Simulation summary

Formula, Symmetry, Case, Theory, Volume [Å³/atom], measured
magnesium metasilicate (MgSiO₃), "C2/m, No. 12", "(001) biaxial strain, ε = +2%", rigid-ion Morse (force field), 9.7, unstrained MgSiO3 (Pbca): volume 10.39 Å³/atom (diffraction)
MgZnO2, R-3m, -, PET-OMAD-S+D3(BJ) (machine-learned potential), 9.3, -
Ta₂Hf₃S₂Se₈, "Cm, No. 8", "(010) biaxial strain, ε = +1%", PBE+D3(BJ), 22.7, -
orthorhombic NiTiSi, -, "(001) biaxial strain, ε = -1%", DFT (LDA), 12.2, unstrained NiTiSi (Pnma): volume 13.19 Å³/atom (diffraction)